{"compound": "Cd2Mn3Te5", "space_group": "Cm, #8", "method": "r2SCAN+rVV10", "V/N [Å³/atom]": 29.1}
{"compound": "BaBi2O4", "space_group": "P63/mmc, #194", "method": "r2SCANh", "V/N [Å³/atom]": 20.4}
{"compound": "Fe3Li2O5", "space_group": "P1, #1", "method": "r2SCAN+U", "V/N [Å³/atom]": 9.3}
{"compound": "B2GaMg2", "space_group": "R-3m, #166", "method": "r2SCAN", "V/N [Å³/atom]": 13.2}
{"compound": "ClNa", "space_group": "P42/mnm, #136", "method": "r2SCAN", "V/N [Å³/atom]": 30.5, "measured": "ClNa (Fm-3m): volume 22.43 Å³/atom (diffraction)"}
{"compound": "Rh5Te8Y7", "space_group": "Amm2, #38", "method": "r2SCAN+rVV10", "V/N [Å³/atom]": 26.2}
{"compound": "Dy2ZnSb4", "space_group": "P-4m2", "method": "r2SCAN", "V/N [Å³/atom]": 26.2}
{"compound": "FLi7N2", "space_group": "R-3m, #166", "method": "HSE06", "V/N [Å³/atom]": 10.2}